Calculated properties

DFT-PBEsol predicts that RbK2LaBr6 in R3 (-0.5% biaxial strain in the (0001) plane) (remark: without LO-TO splitting) has a highest-frequency Γ mode without LO–TO splitting of 162 cm-1.
Measurements on unstrained SiC (3-layer polytype, F-43m) find a highest zone-centre phonon of 795 cm⁻¹ (Raman). DFT-PBEsol gives 2H-silicon carbide in No. 186 ([11-20]–[1-100] shear strain: +3.6%) (remark: without LO-TO splitting) a highest-frequency Γ mode without LO–TO splitting of 829 cm-1.
DFT (r2SCAN) predicts that L12 Ag<sub>3</sub>Mg (remark: without LO-TO splitting) has a highest-frequency Γ mode without LO–TO splitting of 217 cm-1.
DFT-PBEsol gives SrPd<sub>2</sub>Au in No. 166 (remark: without LO-TO splitting) a highest-frequency Γ mode without LO–TO splitting of 183 cm-1.
rVV10 predicts that Ge<sub>3</sub>S<sub>2</sub>Se<sub>4</sub> in No. 164 (remark: without LO-TO splitting) has a highest-frequency Γ mode without LO–TO splitting of 340 cm-1.
GFN1-xTB (tight binding) gives Ga4PAs2Sb in P-42m (remark: without LO-TO splitting) a highest-frequency Γ mode without LO–TO splitting of 280 cm-1.
Measurements on unstrained Sr2TiO4 (I4/mmm) find a highest zone-centre phonon of 578 cm⁻¹ (powder, Raman). r²SCAN+D3(BJ)-ATM predicts that layered perovskite strontium orthotitanate ([110]–[001] shear strain: +1.2%) (remark: without LO-TO splitting) has a highest-frequency Γ mode without LO–TO splitting of 569 cm-1.
DFT (r2SCAN) predicts that CaLaCoGa in F-43m (remark: not the ground state; without LO-TO splitting) has a highest-frequency Γ mode without LO–TO splitting of 183 cm-1.